First-principles data

At the PBE level, Pt₂BeB₂ (I4/mmm) shows a volume of 10.9 Å³/atom. According to r²SCAN+rVV10, Ba₂AuO₂Br (Immm) has a volume of 23.7 Å³/atom. According to r²SCAN+rVV10, MgGe₁₄MoO₃₂ (Cmmm) has a volume of 9.4 Å³/atom. At the r²SCAN level, Gd₃Y₂Pt₂Pb (C2/m) shows a volume of 26.5 Å³/atom. At the r²SCAN level, DyCo₄B₄ (P4₂/nmc) shows a volume of 9.6 Å³/atom. At the r²SCAN+D4 level, Mo3O2S7 (Amm2) shows a volume of 20.4 Å³/atom. At the r²SCAN level, PdHg₂ (P-3m1) shows a volume of 19.7 Å³/atom. At the r²SCAN level, K2GeF6 (P63mc) shows a volume of 14.5 Å³/atom. When K2GeF6 (P-3m1) is measured, the volume is 14.13 Å³/atom (diffraction).